Computed values

Compound; Symmetry; Case; experiment; Functional; Remark; Result
TiSn2PtSe8; P2/m; on the lattice of ZrSn2PtSe8; -; LDA; doubtful: the gap is so narrow that the bands may be crossed or inverted; calculated electronic band gap 0.1 eV
V2Ni5Pd5; Pmmm; -; -; PBEsol; -; atomic volume 12 Å³ per atom
LaIrSi2; Cmcm; -; -; PBEsol; -; Debye temperature derived from elastic moduli 315.4 K
HgZnTe2; P63mc; -; -; LDA; -; atomic volume 30 Å³ per atom
MgHgBeS3; P3m1; -; -; PBEsol; doubtful; "relative permittivity εr (electronic contribution, averaged over directions) 6.141; long-wavelength index of refraction (isotropic average) 2.478"
Mn6Fe3Co2Ni; Cm; Cm order with 33% unlike pairs; -; PBEsol; -; "D(E) averaged from about 0.4 eV below to about 0.4 eV above EF 1.320 states/eV per atom; ΔE relative to the Cm ordered structure (67% unlike pairs) -0.362 meV per atom"
C18H10Br2O2S2; P21/c; -; -; r2SCAN+D3(BJ)-ATM; -; atomic volume 12 Å³ per atom
Hg2TeS; P1; +2.4% uniaxial strain along [100]; -; PBEsol; -; "E_strain 0.983 meV per atom; axial stress under uniaxial loading (tensile positive) 0.499 GPa"
Nb8Ru; I4/mmm; -1% uniaxial strain along [100]; -; PBEsol; -; "D(E) averaged from about 0.2 eV below to about 0.2 eV above EF 0.912 states/eV per atom; E_strain 1.137 meV per atom; axial stress under uniaxial loading (tensile positive) -2.224 GPa"
Ca2Co2N3; C2/m; -; -; PBEsol; -; atomic volume 12 Å³ per atom
PbGeTeO6; P-6c2; -; -; SevenNet-l3i5 (machine-learned potential); -; "c44 27.05 GPa; Voigt-Reuss-Hill Poisson ratio ν_VRH 0.323; polycrystalline longitudinal sound velocity 4.868 km/s; speed of sound (shear waves, polycrystal) 2.489 km/s; Debye temperature derived from elastic moduli 342.4 K"
CsNaMgPb; Ama2; +1.5% uniaxial strain along [001]; -; r2SCAN+rVV10; doubtful: the average over energy may be far from the value at the Fermi level itself, and can even change the other way; D(E) averaged from about 0.2 eV below to about 0.2 eV above EF 0.328 states/eV per atom
Sn3Pb2Si3; P3m1; at 4 GPa; -; MS2; -; atomic volume 28 Å³ per atom
Co2Zn2CdSn; Amm2; -; -; PBEsol; -; atomic volume 16 Å³ per atom
Mg2Zn2STe3; R3m; -; -; PBEsol; -; "GH 16.03 GPa; E_Hill 42.95 GPa; c11 66.33 GPa; c12 31.97 GPa; c13 30.05 GPa"
Y4CuAg2In; R-3m; -; -; PET-MAD-S 1.6 (machine-learned potential); -; "GH 29.27 GPa; E_Hill 76.07 GPa; c11 106.0 GPa; c12 50.38 GPa; c13 37.15 GPa; c33 108.0 GPa"
MgMnTeO6; P312; at 2 GPa; -; PBEsol; not the ground state; calculated electronic band gap 1.0 eV
Sr2Cr3As2O2; I4/mmm; spins ferromagnetic; Sr2Cr3As2O2 (I4/mmm): ordered moment = 3.34 μB (for Cr, neutron powder diffraction); PBEsol; doubtful: differences from other cells or methods may come from unequal k-meshes, smearings or other settings; maximum atom-resolved spin moment 2.574 μB
β-oxygen; -; at 1 GPa; -; r2SCAN+D3(BJ); -; magnetic moment per atom 1.0 μB per atom
ZrTiCo2; Fm-3m; -2.4% biaxial strain in the (111) plane; -; WC; -; "D(E) averaged from about 0.2 eV below to about 0.2 eV above EF 1.164 states/eV per atom; average Fermi velocity 2.709 10⁵ m/s; degree of spin polarisation around EF 5.78 %; maximum atom-resolved spin moment 0.766 μB"
IrNi7Ge4; P-3m1; -; -; TASK; -; D(E) averaged from about 0.4 eV below to about 0.4 eV above EF 0.509 states/eV per atom
boron monoselenide; Fmm2; -; -; vdW-DF3-opt1; -; atomic volume 16 Å³ per atom
Ta4ReWMnV; Pmm2; -; -; PET-OMat-S (machine-learned potential); -; atomic volume 16 Å³ per atom
LaIr2Zn2; I4/mmm; -; -; N12; -; bulk modulus B0 127 GPa